First-principles data

Lu2Si2O7 [P-1] / r2SCAN / average volume per atom: 11.5 Å^3/atom; vs expt.: Lu2Si2O7 (C2/m): volume 12.51 Å³/atom (293 K, diffraction)